Computed values

HSE06 gives Ta2MoO8 (space group Cmm2) a calculated smallest direct gap of 2.778 eV, a hole mass (harmonic mean over directions) of 2.267 m_e and a median energy of the optical transitions of 6.847 eV.

EAM (force field) predicts that sigma-phase AlTa2 (+2.4% biaxial strain in the (110) plane) has a volume of 18.5 Å³/atom.

MS0 gives tetragonal RuCrV4 (space group P4/mmm) a density of states within about 0.2 eV of the Fermi level of 0.561 states/eV per atom.

LDA predicts that trigonal Mn2PbS6 (space group P-31m) (remark: not the ground state) has a magnetic moment of 0.50 μB/atom.

TM gives cubic Au3Cr (space group Pm-3m) (+2% biaxial strain in the (001) plane) a calculated band gap of 0.00 eV.

r2SCAN predicts that Ag3In (space group I4/mmm) (-0.8% uniaxial strain along [001]) has a volume of 18.4 Å³/atom. Experiment gives unstrained Ag3In (Pm-3m) a volume of 17.79 Å³/atom (diffraction).

LC-ωPBE predicts that tetragonal CrPbLi2O4 (space group I-42m) has a volume of 12.0 Å³/atom.

SCAN+rVV10 predicts that trigonal Sn2Hf3Se7Te3 (space group P3m1) has a formation energy of -0.85 eV/atom.

TASK gives B2PAs (space group I-42d) a hole mass (harmonic mean over directions) of 0.218 m_e.

LDA gives trigonal Tl2S (space group P-3m1) (remark: doubtful: it relaxed to a cell whose proportions differ from the given one's by over 8%) a shear modulus (Hill average) of 12.99 GPa, a Young's modulus (Hill average) of 33.71 GPa, an elastic constant C11 of 50.87 GPa, an elastic constant C12 of 11.87 GPa, an elastic constant C13 of 23.91 GPa and an elastic constant C33 of 31.03 GPa.

mBEEF gives BaAg2SiS3Se (space group P21) an electron effective mass of 0.25 m_e.

SCAN+rVV10 gives hexagonal Ga4MgLa (space group P6/mmm) (remark: doubtful) a density of states within about 0.2 eV of the Fermi level of 0.370 states/eV per atom.